First-principles data

- MgAg2In (space group Fm-3m): DFT-r2SCAN average volume per atom 18.7 A^3/atom
- Mg₆HfO₈ (magnesium hafnium oxide) (space group Fm3̄m): DFT-r2SCAN density ρ 4.784 g/cm3, ⟨dNN⟩ 2.098 Å, a 8.563 Å, average of the 6 shortest interatomic distances from the Mg site 2.142 Å
- Ga4SiGe3P4 (space group Cm): DFT-r2SCAN reciprocal of the direction-averaged inverse hole effective mass 0.197 m0
- BaAu₂HfSe₃S (space group P1), on the lattice of BaAg2HfSe3S: BEEF-vdW calculated direct band gap 1.216 eV
- NbRuAs (niobium ruthenium arsenide) (space group F4̄3m): PET-OMAD-S (machine-learned potential) bulk modulus B 176 GPa
- TlPbGaCl6 (space group P3): DFT-r2SCAN average volume per atom 26.8 A^3/atom
- Cs2CaO2 (space group P-3m1): DFT-PBEsol reciprocal of the direction-averaged inverse hole effective mass 3.326 m0, arithmetic mean of the Voigt and Reuss shear moduli 9.30 GPa, VRH-averaged elastic modulus E 24.16 GPa, c11 76.28 GPa, c12 25.16 GPa
- AgBi3S6 (space group P-1): PET-OMat-S (machine-learned potential) (remark: without LO-TO splitting) highest optical phonon frequency at Γ 307 cm⁻¹
- Nb2WZn (space group P4/mmm): DFT-HSE06 density of states within about 0.4 eV of the Fermi energy 0.375 states/eV per atom
- Ba₂MgS₂Br₂ (space group I4/mmm), +1% biaxial strain in the (100) plane: DFT-r2SCAN lowest zone-centre optic mode frequency (negative when imaginary) 50.82 cm⁻¹, mean clamped-ion dielectric constant 3.926, long-wavelength refractive index n∞ averaged over polarisation directions 1.981
- Ca4TiN4 (space group P-1): PET-OMat-S (machine-learned potential) average volume per atom 16.0 A^3/atom [experiment: volume = 15.77 Å³/atom (diffraction)]
- beta-cristobalite-type germanium oxide (space group I4̄2d): DFT-HSE06 calculated direct band gap 6.009 eV [experiment: GeO2 (rutile, P42/mnm): band gap = 4.68 eV (10 K, optical absorption)]